At the PBEsol level, W2Ta [I4/mmm] (on the lattice of W2Mo) shows a density of states within about 0.2 eV of the Fermi level of 0.351 states/eV per atom, a mean Fermi velocity of 8.970 10⁵ m/s, a Drude plasma energy (mean over directions) of 7.353 eV, a Drude plasma energy (in the basal plane) of 7.517 eV, a Drude plasma energy (along c) of 7.015 eV and a resistivity times mean free path, ρλ (mean over directions) of 9.106 10⁻¹⁶ Ω m².

According to r²SCAN, lanthanum monotelluride (LaTe) [P6_3/mmc, no. 194] has a density of states within about 0.2 eV of the Fermi level of 0.697 states/eV per atom.

According to r²SCAN, aluminium (Al) has a density of states within about 0.2 eV of the Fermi level of 0.349 states/eV per atom, a mean Fermi velocity of 15.40 10⁵ m/s, a Drude plasma energy (mean over directions) of 12.36 eV and a resistivity times mean free path, ρλ (mean over directions) of 5.327 10⁻¹⁶ Ω m². As measured, it has a plasma energy of 15 eV and a product of resistivity and mean free path of 7.6 10⁻¹⁶ Ω m² (single crystal, by Fuchs' model, residual resistivity against thickness).

At the PBE level, AlCu [P3m1, no. 156] shows a density of states within about 0.2 eV of the Fermi level of 0.313 states/eV per atom.